Computed values

compound  space group  system  functional  remark  result  experimental value
In4PAs3  Pmm2  -  PBE  -  unit cell dimension a 4.336 Å; b-axis lattice constant 8.685 Å; unit-cell edge length c 6.124 Å; crystal density 5.149 g/cm3; average distance from each atom to its closest neighbor 2.634 Å; average distance d$_{avg}$ from In to the 4 nearest atoms 2.656 Å  -
zinc selenide ZnSe  P4/nmm  -  PBE+D3(BJ)  -  unit cell dimension a 4.072 Å; unit-cell edge length c 5.193 Å; crystal density 5.567 g/cm3; average distance from each atom to its closest neighbor 2.519 Å; average layer spacing d$_{avg}$ 5.193 Å  ZnSe (F-43m): density 5.263 g/cm³
pseudobrookite TiFe$_2$O$_5$  -  -  PBE  not the ground state  unit cell dimension a 3.731 Å; b-axis lattice constant 10.01 Å; unit-cell edge length c 10.14 Å; crystal density 4.203 g/cm3; average distance from each atom to its closest neighbor 1.929 Å; min. internuclear distance 1.890 Å  a = 3.732, b = 9.812 Å (pseudobrookite, orthorhombic, Fe/Ti disordered, single crystal, Cmcm setting, diffraction, on the paper's own axes), density 4.39 g/cm³ (pseudobrookite, mineral specific gravity)
intermetallic TaFe$_2$  Fd-3m  niobium incorporated on the tantalum sublattice (Nb$_{\mathrm{Ta}}$), 1 out of 8  PBEsol  -  unit cell dimension a 6.705 Å; average bond length at the dopant site (16 nearest neighbors) 2.813 Å; volumetric strain based on volume per atom -0.100 %  -